With WC, we obtain for chromium disilicide in P4/mmm (remark: not the ground state) an atomic volume of 13.4 Å³/atom. Experimentally, CrSi2 (P6422) has a volume of 12.02 Å³/atom (diffraction). Calculations on FeNb2S6 in Cc with r2SCAN+D3(BJ) yield a D(E) averaged from about 0.4 eV below to about 0.4 eV above EF of 0.279 states/eV per atom, a spin polarization P close to the Fermi level of 6.40 %, a highest spin moment of any atom of 1.555 μB and a total energy minus that of the Cm configuration in which 67% of pairs are unlike of 28.89 meV per atom.